DFT-r2SCAN gives SrCa3O4 (strontium calcium oxide) (space group Cmmm) a calculated bandgap energy of 3.98 eV. DD-r2SCANH predicts that orthorhombic polyethylene (CH2) has a calculated bandgap energy of 9.98 eV. r2SCAN+rVV10 gives the Ca-Cu-Ag compound Ca3CuAg (space group P21/m) a calculated bandgap energy of 0.00 eV. DFT-HSE06 predicts that ClFRb (space group P4/mmm) has a calculated bandgap energy of 3.97 eV. DFT-r2SCAN predicts that the Sr-Cu-Ag compound SrCu4Ag (space group Cmmm) has a calculated bandgap energy of 0.00 eV. DFT-HSE06 gives Tl2HgSnSe4 (thallium mercury tin selenide) (space group I-42m) a calculated bandgap energy of 1.14 eV. In the lab, Tl2HgSnSe4 (I-42m) shows a band gap of 1.26 eV. DFT-HSE06 gives PbW17Se36 (lead tungsten selenide) (space group P-6m2) a calculated bandgap energy of 0.59 eV. DFT-HSE06 gives Ca3Ga2N4 (space group C2/c) a calculated bandgap energy of 3.18 eV.